First-principles data

DFT (r2SCAN) run on CoPtSi2 (Pmc21, no. 26) finished: density of electronic states g(E) within roughly 0.2 eV on either side of the Fermi level = 0.196 states/eV per atom
GFN1-xTB (tight binding) run on Si2CGe (Pmn21), P substituting for C, 12.5% P finished: density of electronic states g(E) within roughly 0.4 eV on either side of the Fermi level = 0.092 states/eV per atom
DFT-PBEsol run on Ge2SiN4 (P21/m, no. 11) finished: a-axis lattice constant = 7.884 Å, unit cell dimension b = 3.024 Å, unit cell dimension c = 7.916 Å, density ρ = 4.642 g/cm^3, average nearest-neighbor distance ⟨dNN⟩ = 1.778 Å, interaxial angle β in the conventional cell = 119.6 deg
WC run on B2 NiMn (Pm-3m, no. 221), (110) surface plane, d_slab = 4.1 Å finished: density of electronic states g(E) within roughly 0.2 eV on either side of the Fermi level = 0.589 states/eV per atom, near-EF spin polarization = -18.37 %, largest local magnetic moment (spin contribution) = 3.749 μB
rev-vdW-DF2 run on graphite (C) (P63/mmc, no. 194), ultrathin sheet, 2L (remark: doubtful) finished: work function = 4.45 eV [expt.: C (graphene, P63/mmc): work function 4.39 eV (monolayer, threshold X-PEEM)]
DFT (r2SCAN) run on rock-salt BaTe finished: atomic volume = 44.0 Å^3/atom [expt.: volume 42.62 Å³/atom (diffraction)]
PET-OMat-S (machine-learned potential) run on NiRuSi4 (P4/mmm) (remark: doubtful: the cell and its end members may not have kept one structure) finished: energy of mixing ΔE_mix (reference states: NiSi2 and RuSi2, both in space group Fm-3m) = -32.01 meV per atom
PET-OMat-S (machine-learned potential) run on Al6Sb5As (Pm, no. 6), neutral As-on-Al antisite (As_Al) (site 2 of 6), 24-atom host supercell, chemical potentials taken from the elemental phases finished: E_f = 1.24 eV